First-principles data

[HSE06 hybrid DFT] chalcopyrite MgSiP2 [I-42d]: calculated lowest direct bandgap = 1.97 eV [observed: band gap = 2.34 eV (chalcopyrite, UV-vis-NIR transmittance)]
[GGA-PBEsol] BiSbO3 [P21/c, #14]: magnetization M = 0.0 μB per atom
[r²SCAN+rVV10] BiCdO2I [Cmcm, #63]: E_form = -1.2 eV atom⁻¹
[r²SCAN+rVV10] Li3YBr4Cl2 [C2, #5]: density ρ = 3.44 g cm⁻³, energy above the convex hull of competing phases = 10 meV atom⁻¹, cohesive energy E_c = 3.82 eV atom⁻¹
[r²SCAN+rVV10] CsVI3 [Pm-3m]: electron band mass = 1.29 m_e
[GGA-PBE] Y-Mg-Ga compound Y2MgGa2 [P4/mbm, #127]: E_form = -0.6 eV atom⁻¹
[r²SCAN+D4] Th2AsO5F [P-1, #2]: atomic volume = 16 A^3/atom
[r²SCAN+D4, averaged at 300 K] WMoSe2S2 [P-6m2, #187]: average hole effective mass = 0.81 m_e
[r2SCAN meta-GGA] Dy-Tl-In compound Dy2Tl5In [I4/mmm, #139]: density ρ = 11.68 g cm⁻³, energy above the convex hull of competing phases = 0 meV atom⁻¹, total density of states (TDOS) at E_F = 0.44 per eV per atom
[r2SCAN meta-GGA] BaIn4P4 (barium indium phosphide) [P-3m1, #164], temperature: 300: largest principal value of the r2SCAN BTE lattice thermal conductivity tensor at 300 K = 10.97 W/m-K, lowest directional κ_L at 300 K (r2SCAN) = 7.80 W/m-K, r2SCAN anisotropy ratio (max/min) of the lattice thermal conductivity κ_L at 300 K = 1.4, average LTC at 300 K excluding isotope scattering, from r2SCAN Boltzmann transport calculations = 9.96 W/m-K, r2SCAN average phonon linewidth-to-frequency ratio at 300 K = 1.1 %, relative weight of four-phonon processes in the scattering of heat-conducting phonons at 300 K (r2SCAN Boltzmann transport) = 10 %
[r²SCAN+rVV10] PbHg2Br3Cl3 [R3, #146]: E_form = -0.8 eV atom⁻¹
[r2SCAN meta-GGA] LiScAs [Pnma]: E_form = -1.1 eV atom⁻¹
[r²SCAN+rVV10] guyanaite (chromium oxyhydroxide) [Pmn21, #31]: density ρ = 4.57 g cm⁻³, cohesive energy E_c = 4.93 eV atom⁻¹ [observed: CrO(OH) (bracewellite, Pnma): density = 4.47 g/cm³ (single crystal)]
[r²SCAN+rVV10] Ag2BaSnTe4 (silver barium tin telluride) [I222, #23]: atomic volume = 34 A^3/atom
[r²SCAN+rVV10, for the best-conducting or the mean polarisation] Rb-Bi compound Rb5Bi4 [C2/m, #12]: interband onset energy (interband ε₂ = 1, best-conducting or average polarisation) = 0.31 eV, lowest plasmon energy for the most conductive or the average polarisation = 0.82 eV
[r²SCAN+rVV10] ZnBe2I4Br2 [P-4n2]: heavier-carrier mean m* = 2.37 m_e, average effective mass m* of the heavier charge carrier relative to that of the lighter one = 5.28